Q: What does DFT (r2SCAN) give for hexagonal cobalt tantalum nitride (CoTaN2) (P6_3/mmc)?
A: The maximum magnetic moment on an individual atom is 2.08 μ_B, the magnetization is 0.60 T, the magnitude of the spin polarisation P at the Fermi energy is 29 % and the magnetic energy difference ΔE = E_other − EFM (lowest-energy other order) is 36.6 meV per magnetic atom.

Q: What does r2SCAN+U give for RbFeReO5 (C2/m)?
A: The formation enthalpy is -1.80 eV/atom.

Q: What does DD-r2SCANH with spin-orbit coupling give for hexagonal barium silver arsenide (BaAgAs) (P6_3/mmc)?
A: The calculated band gap is 0.75 eV.

Task: estimate the hybrid DFT (HSE06) result for tetragonal sodium indium telluride (NaInTe2) (I4/mcm).
Answer: calculated Eg^dir 1.53 eV and calculated energy gap including spin-orbit interaction 1.23 eV

Task: estimate the DFT (r2SCAN) result for rhombohedral vanadium cobalt boride (V2CoB6) (R-3m).
Answer: net magnetic moment μ 0.00 μ_B/atom

Q: What does DFT (PBE) give for L12 MnNi3 (Pm-3m)?
A: The maximum magnetic moment on an individual atom is 3.18 μ_B, the magnetization is 1.26 T, the magnitude of the spin polarisation P at the Fermi energy is 4 % and the magnetic energy difference ΔE = E_other − EFM (lowest-energy other order) is 51 meV per magnetic atom.
Experimentally, it has an ordered moment of 3.5 μB (for Mn, neutron diffraction) and a saturation magnetisation of 1 T (L1_2).

Q: What does DFT (r2SCAN) give for trigonal nickel hydride (Ni2H) (P-3m1)?
A: The net magnetic moment μ is 0.00 μ_B/atom.

Task: estimate the DFT (r2SCAN) result for triclinic silver zinc fluoride (AgZnF5) (P-1).
Answer: volume per atom 13.7 A^3/atom